First-principles data

Q: What does HSE06 hybrid DFT give for Ag2CuPO4 (P1)?
A: The calculated band gap is 1.63 eV.

Task: estimate the r2SCAN+U result for CaV4O8 (Cm).
Answer: calculated band gap 0.37 eV

Task: estimate the HSE06 hybrid DFT result for InAlSb2 (P-4m2).
Answer: calculated band gap 1.27 eV

Task: estimate the GW (G0W0@r2SCAN) result for MgHgSeS (R3m) (start: r²SCAN).
Answer: calculated band gap 1.48 eV

Q: What does HSE06 hybrid DFT give for Hg2ZnS3 (Cmc21)?
A: The calculated band gap is 1.26 eV.

Task: estimate the HSE06 hybrid DFT result for Y3BiS6 (P21/m).
Answer: calculated band gap 2.66 eV

Task: estimate the HSE06 hybrid DFT result for InNbO3 (R-3).
Answer: calculated band gap 1.10 eV

Task: estimate the GW (G0W0@r2SCAN) result for M-yttrium orthotantalate (start: r²SCAN).
Answer: calculated band gap 6.35 eV
Experimentally, YTaO4 (C2/c) has a band gap of 5.0 eV (transmittance).

Task: estimate the DD-r2SCANH with spin-orbit coupling result for alpha-zinc pyrovanadate.
Answer: calculated band gap 4.98 eV

Task: estimate the HSE06 hybrid DFT result for Cu4ZrS4 (I-42m).
Answer: calculated band gap 2.87 eV

Q: What does r2SCAN meta-GGA give for Nb5Pt (Cmmm)?
A: The calculated band gap is 0.00 eV.

Q: What does r2SCAN meta-GGA give for Fe3Rh2Ga3 (R3m)?
A: The calculated band gap is 0.00 eV.

Task: estimate the r2SCAN meta-GGA result for CrNi27Si26 (Pm-3m).
Answer: calculated band gap 0.00 eV

Q: What does r2SCAN+rVV10 give for Sc2MoO6 (P321)?
A: The calculated band gap is 2.68 eV.

Task: estimate the G0W0 with spin-orbit coupling result for AgAl5S8 (F-43m).
Answer: calculated band gap 2.86 eV

Task: estimate the DD-r2SCANH with spin-orbit coupling result for Ag5Au3S4 (P1).
Answer: calculated band gap 1.96 eV

Q: What does HSE06 hybrid DFT give for LiZnInF6 (P321)?
A: The calculated band gap is 6.61 eV.

Q: What does HSE06 hybrid DFT give for CdSc2Te4 (Fd-3m)?
A: The calculated band gap is 0.53 eV.

Task: estimate the HSE06 hybrid DFT result for Ca2OTe (P4/nmm).
Answer: calculated band gap 2.73 eV

Task: estimate the B3LYP result for Ba7MnW8O32 (P1).
Answer: calculated band gap 5.73 eV

Task: estimate the HSE06 hybrid DFT result for CuSbS (Pnma).
Answer: calculated band gap 0.62 eV

Task: estimate the r2SCAN meta-GGA result for Li5ReN4 (Pmmn).
Answer: calculated band gap 3.30 eV

Task: estimate the DFT (PBEsol) result for Ta5VC6 (C2/m).
Answer: calculated band gap 0.00 eV

Task: estimate the HSE06 hybrid DFT result for MgZnSeS (P3m1).
Answer: calculated band gap 3.09 eV

Q: What does HSE06 hybrid DFT give for VCd7Si8As4P12 (P1)?
A: The calculated band gap is 1.64 eV.

Task: estimate the HSE06 hybrid DFT result for CdAl4P4Se (Cm).
Answer: calculated band gap 2.51 eV

Q: What does DD-r2SCANH with spin-orbit coupling give for CaBi4O8 (P-1)?
A: The calculated band gap is 2.14 eV.

Q: What does r2SCAN meta-GGA give for PrRhCd2 (Cmcm) (remark: 4f levels left out)?
A: The calculated band gap is 0.00 eV.

Q: What does DD-r2SCANH with spin-orbit coupling give for Ca2ZrO4 (Pbam)?
A: The calculated band gap is 6.66 eV.

Task: estimate the HSE06 hybrid DFT result for HfZr7N8 (Fm-3m).
Answer: calculated band gap 0.00 eV

Q: What does HSE06+D3 give for Bi2Sn2S5 (P-3m1)?
A: The calculated band gap is 0.60 eV.

Q: What does HSE06 hybrid DFT give for Ca2P2S6 (P21/c)?
A: The calculated band gap is 4.23 eV.